Calculated properties

CoIn8Ga7Sb16 [I-42m]; HSE06; calculated band-gap energy 0.00 eV
As2Te2Se [R-3m]; HSE06; calculated band-gap energy 0.73 eV [lab value: As2Te2Se (amorphous): optical gap = 0.83 eV (298 K, photon energy where absorption coefficient is about 8 cm-1, optical transmission)]
Dy2SnS5 [Pbam]; HSE06 (remark: 4f levels left out); calculated band-gap energy 0.97 eV
Cu8Ir(BC2N2)(BC4N4)7(CN)N [P1]; HSE06; calculated band-gap energy 1.70 eV
ZrTiS6 [Pm]; HSE06+D3; calculated band-gap energy 1.45 eV
Y3Mg2Ru [Cmmm]; r2SCAN; calculated band-gap energy 0.00 eV
CdSnSbP [Cc]; HSE06; calculated band-gap energy 0.58 eV
Ga7Si8AsO28 [P1]; HSE06; calculated band-gap energy 4.72 eV
BeGeN2 [Pna21]; an optimally tuned hybrid with spin-orbit coupling; calculated band-gap energy 5.55 eV [lab value: BeGeN2 (Pmc21): band gap = 4.9 eV (powder, diffuse reflectance)]
PbNi(BO3)2 [R-3]; HSE06; calculated band-gap energy 3.12 eV
Ca2ZrO4 [Pbam]; PBE0; calculated band-gap energy 6.26 eV
Ba5Re3O15I [P63cm]; HSE06; calculated band-gap energy 2.94 eV